Compound  Symmetry  Method  Remark  net magnetic moment μ [μB per atom]  expt.
YMg3Rh  Cmcm  r2SCAN meta-GGA  -  0.0  -
Fe3Zn4  P6_3/m  r2SCAN meta-GGA  -  1.1  -
MoNi5Cu2  I4/mmm  r2SCAN meta-GGA  -  0.0  -
Ba4CaCu2O6(CO3)  Amm2  r2SCAN+U+rVV10  -  0.0  -
molybdenum diboride  P6_3/mmc  r2SCAN+rVV10  -  0.0  -
cubic BaFeO3  -  r2SCAN meta-GGA  -  0.8  saturation moment per atom 0.7 μB (cubic perovskite, powder, in a saturating field, magnetisation)
Bi5CoFe4O15  P1  r2SCAN+U  -  0.0  -
Y4Te2SeS4  C2/m  r2SCAN+rVV10  -  0.0  -
Nd3W2N6  I4/mmm  r2SCAN meta-GGA  4f moments left out  0.0  -
SbAs3Te6  P2_1/m  r2SCAN+D4  -  0.0  -
Ti5Ge3  P6_3/mcm  r2SCAN meta-GGA  -  0.0  -
Mg2CdSe3  Cc  HSEsol  -  0.0  -
orthorhombic yttrium monoaluminate  -  PBE0  -  0.0  -
La2Hg3Sn3  Pmmm  r2SCAN+rVV10  -  0.0  -
monoclinic Sr2ScSbO6  -  HSE06 hybrid DFT  -  0.0  -
HfMoN2  Pnma  r2SCAN meta-GGA  -  0.0  -